{"formula": "K2Cu2ThS4", "sg": "C2/m", "xc": "HSE06", "E_f [eV atom⁻¹]": -1.40}
{"formula": "TlIn2AlS4", "sg": "C2/c", "xc": "HSE06", "calculated Eg^dir [eV]": 2.50, "mass density [g/cc]": 4.38, "E_hull (compound itself excluded from the hull) [meV per atom]": 58}
{"formula": "Ra4BaO5", "sg": "R-3m", "xc": "r2SCAN+rVV10", "mass density [g/cc]": 8.46, "E_hull (compound itself excluded from the hull) [meV per atom]": 0, "crystal binding energy relative to isolated atoms [eV atom⁻¹]": 4.97}
{"formula": "KB4CN3", "sg": "P63/mmc", "xc": "r2SCAN", "E_f [eV atom⁻¹]": -1.00}
{"formula": "SrYMgTaO6", "sg": "P-1", "xc": "r2SCAN", "magnetic moment per atom [μB/atom]": 0.00}
{"formula": "Cs3Li2GeAs3", "sg": "C2/m", "xc": "rev-vdW-DF2", "E_f [eV atom⁻¹]": -0.56}
{"formula": "Hf2Zr2N5H", "sg": "C2", "xc": "PBEsol", "atomic volume [A^3/atom]": 11.4}
{"formula": "AgBiCu23As7S32", "sg": "P-42m", "xc": "r2SCANh", "mass density [g/cc]": 4.67, "E_hull (compound itself excluded from the hull) [meV per atom]": 16}
{"formula": "Mg26SnAs18", "sg": "R-3m", "xc": "HSE06", "calculated band gap [eV]": 1.60}
{"formula": "Mg6Pd5HfBr36", "sg": "P321", "xc": "r2SCAN", "bulk modulus [GPa]": 13}
{"formula": "Ba3O2Te", "sg": "Immm", "xc": "r2SCAN+rVV10", "magnetic moment per atom [μB/atom]": 0.00}
{"formula": "Ca3AgSi3", "sg": "C2/m", "xc": "r2SCAN", "mass density [g/cc]": 3.28, "E_hull (compound itself excluded from the hull) [meV per atom]": -8, "crystal binding energy relative to isolated atoms [eV atom⁻¹]": 3.85, "DOS at EF [per eV per atom]": 0.21}
{"formula": "ZrP2", "sg": "C2/m", "xc": "r2SCAN", "E_f [eV atom⁻¹]": -0.94}
{"formula": "KLi2Sb", "sg": "Fm-3m", "xc": "r2SCAN+rVV10", "E_f [eV atom⁻¹]": -0.63}
{"formula": "TiPd4Zn3", "sg": "I4/mmm", "xc": "r2SCAN", "mass density [g/cc]": 9.74, "E_hull (compound itself excluded from the hull) [meV per atom]": 7, "crystal binding energy relative to isolated atoms [eV atom⁻¹]": 3.80, "DOS at EF [per eV per atom]": 0.27}
{"formula": "SrBON", "sg": "P21/c", "xc": "r2SCAN", "magnetic moment per atom [μB/atom]": 0.00}
{"formula": "CO2", "sg": "R-3m", "xc": "r2SCAN+rVV10", "E_f [eV atom⁻¹]": -1.37}
{"formula": "LiSrAs", "sg": "Pnma", "xc": "r2SCAN", "magnetic moment per atom [μB/atom]": 0.00}
{"formula": "Bi2O3", "sg": "C2", "xc": "r2SCAN", "magnetic moment per atom [μB/atom]": 0.00}
{"formula": "AgBO2", "sg": "Cc", "xc": "r2SCAN", "elastic shear modulus [GPa]": 11, "E-modulus [GPa]": 29}
{"formula": "BiB7O12", "sg": "P1", "xc": "r2SCAN", "atomic volume [A^3/atom]": 11.6}
{"formula": "TaIr7", "sg": "Fm-3m", "xc": "r2SCAN", "bulk modulus [GPa]": 360}
{"formula": "alpha-Zn2V2O7", "xc": "r2SCAN+rVV10", "magnetic moment per atom [μB/atom]": 0.00}
{"formula": "FeSiO3", "sg": "C2/c", "lab value": "FeSiO3 (Pbca): volume = 10.94 Å³/atom (diffraction)", "xc": "r2SCAN+U", "atomic volume [A^3/atom]": 11.2}
{"formula": "InTa4Se8", "sg": "R3m", "case": "(11-20) surface plane", "xc": "r2SCAN", "E_surf [J m-2]": 0.75}
{"formula": "Sc2MnCo3", "sg": "R-3m", "xc": "r2SCAN", "elastic shear modulus [GPa]": 35, "E-modulus [GPa]": 97}
{"formula": "Ca2BN2H", "sg": "Pnma", "xc": "r2SCAN", "E_f [eV atom⁻¹]": -1.18}
{"formula": "YSbSi2As8Te6", "sg": "P-1", "xc": "r2SCAN", "E_f [eV atom⁻¹]": -0.29}
{"formula": "YSc3Hf5Ge8Se24", "sg": "Cm", "xc": "r2SCAN+D4", "bulk modulus [GPa]": 31}
{"formula": "GdAl23TiGe5O48", "sg": "P1", "xc": "r2SCAN", "atomic volume [A^3/atom]": 10.0}
{"formula": "RbHf2P3", "sg": "P-3m1", "xc": "r2SCAN", "atomic volume [A^3/atom]": 22.7}
{"formula": "Rb2Te3", "sg": "Cmc21", "xc": "r2SCAN+rVV10", "elastic shear modulus [GPa]": 10, "E-modulus [GPa]": 24}